Crystal; Space group; System; Method; Remark; Result; measured
monoclinic V2MoRuN2; C2; -; PBEsol; doubtful: it relaxed to a cell whose proportions differ from the given one's by over 8%; "density of states within about 0.4 eV of the Fermi level 0.669 states/eV per atom; highest zone-centre vibration of the computed cell 727.5 cm⁻¹"; -
trigonal GeSi5C5Sn; P3m1; +0.8% isotropic strain within the (0001) plane; TM; -; "density of states within about 0.4 eV of the Fermi level 0.121 states/eV per atom; energy relative to the unstrained cell 1.852 meV/atom; mean in-plane stress, positive in tension 2.896 GPa"; -
tetragonal CoIr3; P4/mmm; -; LDA (VWN); -; "density of states within about 0.4 eV of the Fermi level 1.363 states/eV per atom; largest spin moment on one atom 0.570 μB"; -
In3Al2SbTe6; C2/m; -; r2SCAN; -; density of states within about 0.4 eV of the Fermi level 0.232 states/eV per atom; -
monoclinic Ca4N4SeS; C2; -; OFR2; -; density of states within about 0.4 eV of the Fermi level 0.547 states/eV per atom; -
VNi2Al3; P4/mmm; -; SG4; -; density of states within about 0.4 eV of the Fermi level 0.518 states/eV per atom; -
Sc4MgZn3Sn4; Imm2; -; PBEsol; -; density of states within about 0.4 eV of the Fermi level 0.443 states/eV per atom; -
rhombohedral Mg2AgHg3; R-3m; -; r2SCAN; -; "density of states within about 0.4 eV of the Fermi level 0.304 states/eV per atom; highest zone-centre vibration of the computed cell 203.1 cm⁻¹"; -
Y4Co4SiGe3; I4mm; -; r2SCAN; -; "density of states within about 0.4 eV of the Fermi level 0.766 states/eV per atom; highest zone-centre vibration of the computed cell 353.1 cm⁻¹"; -
CdPbGeO4; Pmc21; -; AM05; -; density of states within about 0.4 eV of the Fermi level 0.124 states/eV per atom; -
orthorhombic Sr2PtCuP2; Amm2; -; PBEsol; doubtful; density of states within about 0.4 eV of the Fermi level 0.282 states/eV per atom; -
orthorhombic SrCd2AgZn; Fmm2; -; r2SCAN; -; "density of states within about 0.4 eV of the Fermi level 0.496 states/eV per atom; highest zone-centre vibration of the computed cell 179.4 cm⁻¹"; -
tetragonal V2MoMn; P4/mmm; -; vdW-DF-C09; -; density of states within about 0.4 eV of the Fermi level 0.672 states/eV per atom; -
tetragonal LiCu2BiS4; I-42m; -; TM; -; density of states within about 0.4 eV of the Fermi level 0.534 states/eV per atom; -
tetragonal GeAs; -; -; HSE06; -; "density of states within about 0.4 eV of the Fermi level 0.251 states/eV per atom; highest zone-centre vibration of the computed cell 244.3 cm⁻¹"; -
Ba2MgCdAu4Zn4; C2/m; -; HISS; -; density of states within about 0.4 eV of the Fermi level 0.370 states/eV per atom; -
magnesiocoulsonite (MgV2O4); -; +1.6% [001] uniaxial strain, lateral dimensions fixed; MS-B86bl; not the ground state; "density of states within about 0.4 eV of the Fermi level 0.489 states/eV per atom; spin polarisation near the Fermi level 99.64 %; largest spin moment on one atom 1.864 μB"; MgV2O4 (Fd-3m): ordered moment 0.47 μB (for V, the component along c, at a low temperature, by neutron diffraction, on a single crystal)
trigonal Ba3Hg2Cd2As4; P-3m1; -; PBEsol+D3(BJ); -; density of states within about 0.4 eV of the Fermi level 0.389 states/eV per atom; -
orthorhombic AlRh; Cmmm; -; PBEsol; -; "density of states within about 0.4 eV of the Fermi level 0.340 states/eV per atom; Drude plasma energy (mean over directions) 4.898 eV; resistivity times mean free path, ρλ (mean over directions) 17.06 10⁻¹⁶ Ω m²"; -
1T-VSe2; P-3m1; -; r2SCAN; -; "density of states within about 0.4 eV of the Fermi level 0.586 states/eV per atom; spin polarisation near the Fermi level 78.80 %; largest spin moment on one atom 1.309 μB"; -
NiSe; Fm-3m; -; HISS; doubtful: a missing or small moment may come from starting with too little spin, or none; "density of states within about 0.4 eV of the Fermi level 0.484 states/eV per atom; highest zone-centre vibration of the computed cell 219.4 cm⁻¹"; -
monoclinic Ta5Ti3C4; Cm; -; r2SCAN; -; "density of states within about 0.4 eV of the Fermi level 0.589 states/eV per atom; highest zone-centre vibration of the computed cell 710.4 cm⁻¹"; -
Au2B; Pnnm; -; AM05; -; density of states within about 0.4 eV of the Fermi level 0.329 states/eV per atom; -
triclinic HfScAu8Zn2; P-1; external pressure of 4.5 GPa; HSE06; -; density of states within about 0.4 eV of the Fermi level 0.276 states/eV per atom; -
tetragonal Fe2As; P4/nmm; -; N12; doubtful: it relaxed to a cell whose proportions differ from the given one's by over 8%; "density of states within about 0.4 eV of the Fermi level 1.057 states/eV per atom; spin polarisation near the Fermi level -56.14 %; largest spin moment on one atom 1.503 μB"; ordered moment 2.05 μB (for Fe, 290 K, Fe II site)
monoclinic Ta2Nb3VAsP5; Cm; -; PBEsol; -; "density of states within about 0.4 eV of the Fermi level 0.284 states/eV per atom; energy of mixing from Ta2Nb4AsP5 and Ta2V4AsP5 in the Cm structure 15.45 meV/atom"; -
orthorhombic LaCoNiGa5; Imm2; -; HSE06; -; density of states within about 0.4 eV of the Fermi level 0.300 states/eV per atom; -
Ti6HfNb2In3; Cmmm; -; PBEsol; -; density of states within about 0.4 eV of the Fermi level 1.182 states/eV per atom; -
CsCl-type AlIr; -; -; TPSS; -; density of states within about 0.4 eV of the Fermi level 0.336 states/eV per atom; -
LiRh2Si; Immm; -; PBEsol; -; "density of states within about 0.4 eV of the Fermi level 0.257 states/eV per atom; highest zone-centre vibration of the computed cell 504.0 cm⁻¹"; -
AgIn2NiBi2; F222; -; r2SCAN; -; density of states within about 0.4 eV of the Fermi level 0.458 states/eV per atom; -
tetragonal Sc4Nb4Sn3Ge; I4mm; -; WC; -; density of states within about 0.4 eV of the Fermi level 0.807 states/eV per atom; -